We ran LDA on SbNbO4 in Cmmm, #65 (at 4 gigapascals) (remark: without LO-TO splitting) and found that its maximum zone-center phonon frequency (no LO-TO splitting) is 684 1/cm.

When AgNaAs in P63/mmc, #194 is calculated with PET-MAD-S 1.6 (machine-learned potential) (remark: without LO-TO splitting), the maximum zone-center phonon frequency (no LO-TO splitting) is 234 1/cm.

When PtRb2Ge2 in P-3m1, #164 is calculated with PET-OMat-S (machine-learned potential) (remark: without LO-TO splitting), the maximum zone-center phonon frequency (no LO-TO splitting) is 369 1/cm.

When half-Heusler BiCoZr (under uniaxial strain of -1.5% in the [001] direction) is calculated with MACE-MPA-0 (machine-learned potential) (remark: without LO-TO splitting), the maximum zone-center phonon frequency (no LO-TO splitting) is 228 1/cm.

When 2H-SnS2 in P-3m1, #164 is calculated with PBE+D3(BJ) (remark: without LO-TO splitting), the maximum zone-center phonon frequency (no LO-TO splitting) is 334 1/cm. In the lab, it shows a highest zone-centre phonon of 339 cm⁻¹ (single crystal, room-temperature far-infrared reflectivity).

We ran GGA-PBE on Ag2Se in I4/mmm (remark: without LO-TO splitting) and found that its maximum zone-center phonon frequency (no LO-TO splitting) is 68 1/cm.

When Zn2CdMg2Se5 in R3m, #160 is calculated with MACE-MPA-0 (machine-learned potential) (remark: without LO-TO splitting), the maximum zone-center phonon frequency (no LO-TO splitting) is 310 1/cm.

When InH2F in P4/mmm is calculated with PET-MAD-S 1.6 (machine-learned potential) (remark: without LO-TO splitting), the maximum zone-center phonon frequency (no LO-TO splitting) is 1669 1/cm.

We ran r²SCAN on NbTaCN in P3m1, #156 (remark: without LO-TO splitting) and found that its maximum zone-center phonon frequency (no LO-TO splitting) is 676 1/cm.

When LaSe in Fm-3m (on the lattice of LaTe) is calculated with GGA-PBE (remark: without LO-TO splitting), the maximum zone-center phonon frequency (no LO-TO splitting) is 119 1/cm.

We ran GGA-PBEsol on β-AlLi (+2% (111) biaxial strain, out-of-plane dimension fixed) (remark: without LO-TO splitting) and found that its maximum zone-center phonon frequency (no LO-TO splitting) is 371 1/cm.

When Cu2PbZrSe4 in Pm is calculated with PET-OMat-S (machine-learned potential) (remark: without LO-TO splitting), the maximum zone-center phonon frequency (no LO-TO splitting) is 206 1/cm.

When AlMnLa2O6 in C2/m, #12 is calculated with MACE-MPA-0 (machine-learned potential) (remark: without LO-TO splitting), the maximum zone-center phonon frequency (no LO-TO splitting) is 612 1/cm.

We ran WC on rutile GeO2 (under uniaxial strain of -1.6% in the [100] direction) (remark: without LO-TO splitting) and found that its maximum zone-center phonon frequency (no LO-TO splitting) is 810 1/cm. Measurements on unstrained GeO2 (rutile, P42/mnm) find a highest zone-centre phonon of 870 cm⁻¹ (single crystal, nonpolarized backscattering Raman).

We ran GFN1-xTB (tight binding) on wurtzite InP (under uniaxial strain of +4.5% in the [0001] direction) (remark: without LO-TO splitting) and found that its maximum zone-center phonon frequency (no LO-TO splitting) is 326 1/cm. In the lab, unstrained InP (zinc blende, F-43m) shows a highest zone-centre phonon of 302 cm⁻¹ (confocal micro-Raman).

When ordered Sn0.5Ge0.5O2 in Cmmm, #65 (under uniaxial strain of -1.5% in the [001] direction) is calculated with rigid-ion Morse (force field) (remark: without LO-TO splitting), the maximum zone-center phonon frequency (no LO-TO splitting) is 921 1/cm.

When ordered Sc0.5In0.5N in R-3m, #166 ((10-10) in-plane biaxial strain of +2%) is calculated with PET-OMAD-S+D3(BJ) (machine-learned potential) (remark: without LO-TO splitting), the maximum zone-center phonon frequency (no LO-TO splitting) is 572 1/cm.

We ran GGA-PBEsol on a two-dimensional crystal of PtSnSe4 (in-plane strain: +0.5%, biaxial) (remark: without LO-TO splitting) and found that its maximum zone-center phonon frequency (no LO-TO splitting) is 236 1/cm.

We ran MACE-MPA-0 (machine-learned potential) on TaSn in P63/mmc (remark: without LO-TO splitting) and found that its maximum zone-center phonon frequency (no LO-TO splitting) is 184 1/cm.

We ran MACE-MPA-0 (machine-learned potential) on Nb2LiCsO6 in R3m, #160 (remark: without LO-TO splitting) and found that its maximum zone-center phonon frequency (no LO-TO splitting) is 830 1/cm.

We ran PBEsol+D3 on CaSe2 in I4/mmm, #139 (under uniaxial strain of +2% in the [001] direction) (remark: without LO-TO splitting) and found that its maximum zone-center phonon frequency (no LO-TO splitting) is 226 1/cm.

We ran GFN1-xTB (tight binding) on hcp Rh (remark: without LO-TO splitting) and found that its maximum zone-center phonon frequency (no LO-TO splitting) is 177 1/cm.

When β-AlCo is calculated with PET-OMAD-S (machine-learned potential) (remark: without LO-TO splitting), the maximum zone-center phonon frequency (no LO-TO splitting) is 336 1/cm.

When 1T-HfSe2 in P-3m1 (+3% shear strain between [11-20] and [0001]) is calculated with optB88-vdW (remark: without LO-TO splitting), the maximum zone-center phonon frequency (no LO-TO splitting) is 219 1/cm.

We ran GGA-PBE on SnSiGe2 in P3m1 (remark: without LO-TO splitting) and found that its maximum zone-center phonon frequency (no LO-TO splitting) is 342 1/cm.

When Al2GaScN4 in P-42m, #111 ((001) in-plane biaxial strain of +0.8%) is calculated with GGA-PBEsol (remark: without LO-TO splitting), the maximum zone-center phonon frequency (no LO-TO splitting) is 695 1/cm.

We ran MACE-MPA-0 (machine-learned potential) on InS in Pnnm, #58 ((100) in-plane biaxial strain of +3.6%) (remark: doubtful: it relaxed to a cell whose proportions differ from the given one's by over 8%; without LO-TO splitting) and found that its maximum zone-center phonon frequency (no LO-TO splitting) is 288 1/cm. Experimentally, unstrained InS (Pnnm) has a highest zone-centre phonon of 317.6 cm⁻¹ (single crystal, 300 K, Raman scattering).

We ran GGA-PBE on AgCs2AsCl6 in Fm-3m, #225 (in the unit cell of Cs2AgSbCl6) (remark: without LO-TO splitting) and found that its maximum zone-center phonon frequency (no LO-TO splitting) is 226 1/cm.

When ordered Hg0.5Zn0.5 in P4/mmm, #123 is calculated with GGA-PBE (remark: without LO-TO splitting), the maximum zone-center phonon frequency (no LO-TO splitting) is 87 1/cm.

When PbB2GeO6 in R-3 is calculated with SevenNet-0 (machine-learned potential) (remark: without LO-TO splitting), the maximum zone-center phonon frequency (no LO-TO splitting) is 1184 1/cm.

We ran GGA-PBE on AlScMgO4 in R3m, #160 ((0001) in-plane biaxial strain of +0.5%) (remark: without LO-TO splitting) and found that its maximum zone-center phonon frequency (no LO-TO splitting) is 704 1/cm. As measured, unstrained AlScMgO4 (alloy, R-3m) has a highest zone-centre phonon of 840 cm⁻¹ (polarised Raman scattering).

When RuVZrSi2 in I-4m2, #119 is calculated with SevenNet-0 (machine-learned potential) (remark: without LO-TO splitting), the maximum zone-center phonon frequency (no LO-TO splitting) is 523 1/cm.